Computed values

compound  symmetry  case  theory  result  observed
Ge2N2O  No. 139  at 4.5 GPa  PBEsol  lattice constant a 3.641 angstrom; cell parameter along the c axis 9.747 angstrom; ρ 4.864 g/cm³; average nearest-neighbor distance ⟨d_NN⟩ 1.817 angstrom; average distance from the Ge site to its 5 nearest neighbors 1.909 angstrom  -
Fe3Ni4Pt  No. 166  -  PBEsol  lattice constant a 5.044 angstrom; cell parameter along the c axis 12.42 angstrom; ρ 10.87 g/cm³; average nearest-neighbor distance ⟨d_NN⟩ 2.522 angstrom; distance from iron to the closest atom in its first coordination shell 2.522 angstrom; distance from iron to the furthest atom in its first coordination sphere 2.531 angstrom  -
TiTaNbRu3  Amm2  -3.6% biaxial strain in the (010) plane  r2SCAN  lattice constant a 2.953 angstrom; unit-cell parameter b 4.600 angstrom; cell parameter along the c axis 13.10 angstrom; ρ 11.67 g/cm³; average nearest-neighbor distance ⟨d_NN⟩ 2.599 angstrom; distance from titanium to the closest atom in its first coordination shell 2.539 angstrom  -
Ca2HfMnBi4  P-4m2  +0.75% biaxial strain in the (001) plane  PBEsol  lattice constant a 4.441 angstrom; cell parameter along the c axis 10.99 angstrom; ρ 8.809 g/cm³; average nearest-neighbor distance ⟨d_NN⟩ 3.064 angstrom; distance from manganese to the closest atom in its first coordination shell 2.897 angstrom; distance from manganese to the furthest atom in its first coordination sphere 3.140 angstrom  -
B2CGeHg  No. 31  -  PBEsol  lattice constant a 2.833 angstrom; unit-cell parameter b 11.27 angstrom; cell parameter along the c axis 4.546 angstrom; ρ 7.024 g/cm³; average nearest-neighbor distance ⟨d_NN⟩ 1.937 angstrom  -
Cs2Zn3N2Se  P6/mmm  at 1.5 GPa  PBE  lattice constant a 6.276 angstrom; cell parameter along the c axis 6.736 angstrom; ρ 4.112 g/cm³; average nearest-neighbor distance ⟨d_NN⟩ 2.427 angstrom; distance from nitrogen to the closest atom in its first coordination shell 1.812 angstrom; distance from nitrogen to the furthest atom in its first coordination sphere 1.812 angstrom  -
AlEuP2Zn  No. 11  -  PBE  lattice constant a 6.594 angstrom; unit-cell parameter b 4.180 angstrom; cell parameter along the c axis 7.202 angstrom; ρ 5.124 g/cm³; average nearest-neighbor distance ⟨d_NN⟩ 2.528 angstrom; β angle of the conventional unit cell 90.03 degrees  -
NbO4Ti  No. 119  [110] axis strained uniaxially by +1.6%  r2SCAN  lattice constant a 3.919 angstrom; cell parameter along the c axis 9.712 angstrom; ρ 4.560 g/cm³; average nearest-neighbor distance ⟨d_NN⟩ 2.002 angstrom; distance from titanium to the closest atom in its first coordination shell 2.005 angstrom; distance from titanium to the furthest atom in its first coordination sphere 2.027 angstrom  -
NbS2Se2Sn  No. 156  -  rev-vdW-DF2  lattice constant a 3.600 angstrom; cell parameter along the c axis 11.98 angstrom; ρ 5.357 g/cm³; average nearest-neighbor distance ⟨d_NN⟩ 2.585 angstrom  -
AlBNP  No. 187  -  PBE+D3(BJ)  lattice constant a 3.158 angstrom; cell parameter along the c axis 6.518 angstrom; ρ 2.442 g/cm³; average nearest-neighbor distance ⟨d_NN⟩ 1.823 angstrom  -
Mo2S3Te  No. 44  at 2 GPa  PBE+D3(BJ)  lattice constant a 3.209 angstrom; unit-cell parameter b 25.02 angstrom; cell parameter along the c axis 5.517 angstrom; ρ 6.232 g/cm³; average nearest-neighbor distance ⟨d_NN⟩ 2.443 angstrom; distance from tellurium to the closest atom in its first coordination shell 2.680 angstrom  -
LaIrGe3  I4mm  at 2 GPa  PBE  lattice constant a 4.446 angstrom; cell parameter along the c axis 10.11 angstrom; ρ 9.123 g/cm³; average nearest-neighbor distance ⟨d_NN⟩ 2.598 angstrom; distance from iridium to the closest atom in its first coordination shell 2.409 angstrom; distance from iridium to the furthest atom in its first coordination sphere 2.464 angstrom  LaIrGe3 (I4mm) at ambient pressure: a = 4.434 Å (single crystal, 300 K, single-crystal X-ray diffraction)
Cu6S5Se  No. 156  at 1.5 GPa  PBE  lattice constant a 3.811 angstrom; cell parameter along the c axis 16.61 angstrom; ρ 4.932 g/cm³; average nearest-neighbor distance ⟨d_NN⟩ 2.231 angstrom; distance from copper to the closest atom in its first coordination shell 2.201 angstrom; distance from copper to the furthest atom in its first coordination sphere 2.374 angstrom  -
YLuO3  R32  +2% biaxial strain in the (11-20) plane  PBE  lattice constant a 5.808 angstrom; cell parameter along the c axis 15.41 angstrom; ρ 7.034 g/cm³; average nearest-neighbor distance ⟨d_NN⟩ 2.228 angstrom; distance from oxygen to the closest atom in its first coordination shell 2.213 angstrom; distance from oxygen to the furthest atom in its first coordination sphere 2.406 angstrom  -
N5Ti4Zr  No. 166  +0.8% isotropic strain within the (0001) plane  LDA  lattice constant a 3.027 angstrom; cell parameter along the c axis 36.59 angstrom; ρ 6.052 g/cm³; average nearest-neighbor distance ⟨d_NN⟩ 2.118 angstrom; distance from titanium to the closest atom in its first coordination shell 2.102 angstrom; distance from titanium to the furthest atom in its first coordination sphere 2.113 angstrom  -
AuCoIn  No. 194  -  PBEsol  lattice constant a 4.448 angstrom; cell parameter along the c axis 5.486 angstrom; ρ 13.10 g/cm³; average nearest-neighbor distance ⟨d_NN⟩ 2.626 angstrom  -